Within DFT (r2SCAN), InGa3P3Sb [P3m1] is found to have an atomic volume of 24 Å³/atom. Within DFT-PBEsol, the point defect Ga_Ni in trirutile NiO6Ta2 (site fraction 1/4) is found to have a total spin moment per cell of 5 Bohr magnetons and a largest atomic spin magnetic moment of 1.395 Bohr magnetons. Within DFT (r2SCAN), the point defect Cu_i[0] in AgCuF6K2 [I4/mmm, no. 139] (periodic cell with 30 atoms) is found to have a greatest distance moved by any host atom of 1.323 Å. P substituting for O (next to 2 Cu) in Ca2CuO3 [Immm] (1 in 15) was studied in r2SCAN-L, where its electronic density of states near the Fermi level (within about 0.4 eV) equals 0.210 states/eV per atom. Br6GePb2 [P-31m, no. 162] was studied in rVV10, where its ΔE_f equals -1.1 eV per atom. BiGaO6Te [P312, no. 149] was studied in DFT (r2SCAN), where its cell parameter a equals 5.163 Å and its cell parameter along the c axis equals 5.009 Å. Measurements on BiGaO6Te (P312) find a = 5.107, c = 4.932 Å (single crystal). Within MS-PBEl, Al3Ga2N3As2 [C2] is found to have a ΔE_f of -0.5 eV per atom. Ni8PtSi3 [P1] (far pair) was studied in rev-vdW-DF2, where its electronic density of states near the Fermi level (within about 0.4 eV) equals 0.698 states/eV per atom. Ge2TiSiO8 [Pmmm] was studied in SCAN+rVV10, where its m_e* equals 0.93 m_e. I6MnRb2 [Fm-3m, no. 225] was studied in WC, where its atomic volume equals 36 Å³/atom. Within HSE06+D3(BJ), S4SnTe2Ti2 [Cm, no. 8] is found to have a calculated bandgap energy of 0.0 eV. Within DFT (r2SCAN), the (010) facet of MgNi2Zr [Amm2, no. 38] (8.4 Å thin film) is found to have a mean nearest-neighbour distance of 2.499 Å, a film thickness measured between the outermost atomic centers of 6.772 Å and a shortest interatomic contact of 2.388 Å. The point defect Mg_Zn[0] (site 2 of 5) in ordered Mg0.25Cd0.125Zn0.625O [R3m, no. 160] (48-atom host supercell, chemical potentials taken from the elemental phases) was studied in r2SCAN+D3(BJ)-ATM, where its formation energy equals -2.5 eV. GaRhSe3 [P2_1/m, no. 11] was studied in r2SCAN+rVV10 (remark: doubtful: it includes the strain energy of another functional's geometry), where its ΔE_f equals -0.5 eV per atom. A 2D sheet of HfS3Se3Sn2 was studied in HISS, where its calculated largest energy gap near the Fermi level equals 1.610 eV and its calculated energy of the lowest unoccupied state relative to the highest occupied state equals 1.610 eV. ordered Hf0.5ZrTi0.5SO3 [C2, no. 5] was studied in hybrid DFT (HSE06) (remark: doubtful: the cell and its end members may not have kept one structure), where its mixing energy relative to HfZr2TiO8 and HfZr2TiS8 in the C222 structure equals 232.2 meV/atom. Ca2Pd2TeSeO12 [C2] was studied in DFT-PBEsol, where its ⟨ε_∞⟩ equals 5.230 and its zero-frequency electronic refractive index (directional average) equals 2.287. The point defect H_i[0] in Nb2Ti3 [I4/mmm, no. 139] (in the niobium-rich limit, using a cell of 25 atoms) was studied in hybrid DFT (HSE06) (remark: doubtful: it includes the strain energy of another functional's geometry), where its formation energy equals -0.8 eV. The point defect Br_Te (site 1 of 3) in ordered In2S0.5SeTe1.5 [Cm, no. 8] (site fraction 1/9) was studied in r2SCAN+D3(BJ), where its substitution energy equals -1.3 eV. The point defect Na_Ca (next to 12 Al and 4 Ca) in Al8Ca3Y [P3m1, no. 156] (site fraction 1/9) was studied in r2SCAN+D3(BJ), where its substitution energy equals 1.0 eV. The point defect Zr_Ca in CaGe2MgNi [I-4m2, no. 119] (site fraction 1/5) was studied in DFT (r2SCAN), where its cell parameter a equals 4.050 Å, its cell parameter along the c axis equals 10.95 Å, its average distance from the impurity site to the 16 nearest atoms equals 3.226 Å and its volumetric strain based on volume per atom equals -2.851 %. Within r2SCAN+D4+SOC, the (110) surface of CuAsTe3 [Cmc21] (12.4 Å film) is found to have a VBM depth below vacuum of 4.5 eV. Ag4Pt5 [I4/mmm, no. 139] was studied in SG4, where its electronic density of states near the Fermi level (within about 0.2 eV) equals 0.667 states/eV per atom. Within DFT (LDA), AlAuS2 [P2/c, no. 13] (remark: doubtful: it includes the strain energy of another functional's geometry) is found to have a ΔE_f of -0.8 eV per atom. Within DFT-PBEsol, a neutral vanadium-on-titanium antisite defect (site 4 of 4) in Si8TaTi4V3 [Pmm2, no. 25] (periodic cell with 32 atoms) is found to have an electronic density of states near the Fermi level (within about 0.4 eV) of 0.643 states/eV per atom. Within DFT (r2SCAN), AgCl6Cs2Pb [I4/mmm, no. 139] is found to have a cell parameter a of 7.583 Å and a cell parameter along the c axis of 10.72 Å. Ag2Al8Cu2Ni3Pt [Fmm2, no. 42] was studied in EAM (force field), where its bulk modulus B_0 equals 92 GPa. S3SbSc [P2_1/m, no. 11] was studied in rVV10, where its atomic volume equals 24 Å³/atom. Within DFT (r2SCAN), AlBaHSi [P3m1, no. 156] is found to have a median of the energy distribution of optical transitions of 3.099 eV. Within r2SCAN+SOC, a neutral La-on-Mg antisite (14-fold site) in Mg3La4Ag [P4/mmm] (32-atom cell) is found to have an electronic density of states near the Fermi level (within about 0.4 eV) of 1.003 states/eV per atom. Within DFT-PBEsol, the point defect Br_Se (next to 2 Au and 1 Mn) in AuMnSe4 [P2/m, no. 10] (12.5% Br substitution) is found to have a cell parameter a of 4.936 Å, a lattice parameter b of 3.606 Å, a cell parameter along the c axis of 7.056 Å, an average distance from the impurity site to the 3 nearest atoms of 2.614 Å and a volumetric strain based on volume per atom of 0.624 %. BaPPd [I4_1md, no. 109] was studied in hybrid DFT (HSE06), where its electronic density of states near the Fermi level (within about 0.2 eV) equals 0.471 states/eV per atom.